Calculated properties

AlGePo (R-3m) by r2SCAN → mean atomic volume 30.6 A^3/atom
Ti2ZnCaO6 (R3) by r2SCAN → mean atomic volume 11.1 A^3/atom
Cu3PSe4 (P-43m) by r2SCAN → mean atomic volume 20.5 A^3/atom; vs measured: Cu3PSe4 (Pmn21): volume = 20.39 Å³/atom (diffraction)
SnTb2Te (I4_1/amd) by r2SCAN → mean atomic volume 30.1 A^3/atom
Al7GaZn16Ag8O32 (I-42m) by r2SCANh → mean atomic volume 12.1 A^3/atom
Mg3Mo2O9 (Pnma), no spin by r2SCAN → mean atomic volume 14.1 A^3/atom
RuAl24Ga7N32 (Cm) by r2SCAN → mean atomic volume 10.7 A^3/atom
Ni2N (P4/mmm) by r2SCAN → mean atomic volume 9.3 A^3/atom
SmInO3 (Pnma) by HSE06 → mean atomic volume 13.3 A^3/atom
Ti5Se (C2/m), no spin by r2SCAN → mean atomic volume 16.6 A^3/atom
BeZn3O4 (I-42m) by HSE06+D3 → mean atomic volume 10.1 A^3/atom
Ti3CuS (Cmcm) by r2SCAN → mean atomic volume 15.6 A^3/atom
Ni5Mn2Ge (P4/mmm) by r2SCAN → mean atomic volume 11.7 A^3/atom
Al36CoTi36Zr35 (R-3m) by r2SCAN → mean atomic volume 18.4 A^3/atom
UBr3F (C2/m) by r2SCAN+rVV10 → mean atomic volume 28.3 A^3/atom
Bi4ZnO9 (P2/c) by HSE06 → mean atomic volume 14.4 A^3/atom
AgCuInGaTe4 (I-4) by r2SCAN → mean atomic volume 30.5 A^3/atom
Y4N2Te2S (C2/m) by r2SCAN → mean atomic volume 24.3 A^3/atom
SnHg3Ca (I4mm) by r2SCAN → mean atomic volume 26.7 A^3/atom
Bi2InRb3 (Ibam) by r2SCAN+rVV10 → mean atomic volume 44.7 A^3/atom
PdSb2 (Pa-3) by r2SCAN+rVV10 → mean atomic volume 22.9 A^3/atom; vs measured: volume = 22.51 Å³/atom (diffraction)
CuPt-ordered GaAs0.5P0.5 (R3m) by r2SCAN → mean atomic volume 21.5 A^3/atom
perovskite ScYO3 by HSE06 → mean atomic volume 12.2 A^3/atom
Au2Lu (I4/mmm) by r2SCAN → mean atomic volume 19.9 A^3/atom